Calculated properties

We ran PET-MAD-S 1.6 (machine-learned potential) on N3Nb2V (space group R32, No. 155) (ε_[1-100] = +2.4%, uniaxial) and found that its volume is 10 Å³/atom.
When CaCdHP (space group P63mc, No. 186) ((0001) in-plane biaxial strain of +2%, no out-of-plane cell relaxation) is calculated with DFT (LDA), the mean electron mass is 0.16 m_e.
When Ba3Fe2Se9Sr (space group P3m1, No. 156) is calculated with DFT-PBEsol (remark: not the ground state), the density is 5.260 g/cm³, the mean distance to the nearest neighbour is 2.632 Å, the lattice constant a is 6.633 Å, the lattice constant c is 10.95 Å and the mean distance from the Se site to its first shell of neighbours is 2.488 Å.
We ran DFT-PBEsol on KPrS2 (space group R-3m, No. 166) ((0001) plane strained biaxially by +1.6%) (remark: doubtful: the cells may be in different spin or electronic states, so their differences needn't come from the stated change) and found that its density of states within about 0.2 eV of the Fermi level is 2.134 states/eV per atom, its mean Fermi velocity is 0.406 10⁵ m/s, its energy relative to the unstrained cell is 3.762 meV/atom and its mean in-plane stress, positive in tension is 1.369 GPa.
When Pd2Rh3 (space group R-3m, No. 166) is calculated with DFT-r2SCAN, the density of states within about 0.2 eV of the Fermi level is 1.429 states/eV per atom.
In the lab, Pt2V (Immm) shows a = 2.724, b = 8.302 Å (X-ray powder diffraction, on the paper's own axes). When MoPt2-type Pt2V (space group Immm, No. 71) is calculated with DFT-PBEsol, the lattice constant a is 2.711 Å, the lattice constant b is 3.780 Å, the lattice constant c is 8.302 Å, the density is 17.22 g/cm³ and the mean distance to the nearest neighbour is 2.673 Å.
We ran DFT (LDA) on Co6PtRh (space group P-6m2, No. 187) and found that its net moment is 1.3 μB/atom.
When D019 SnV3 (space group P63/mmc, No. 194) ((0001) in-plane biaxial strain of -1.5%, no out-of-plane cell relaxation) is calculated with DFT-r2SCAN, the density of states within about 0.2 eV of the Fermi level is 1.178 states/eV per atom, the energy relative to the unstrained cell is 8.156 meV/atom and the mean in-plane stress, positive in tension is -5.618 GPa.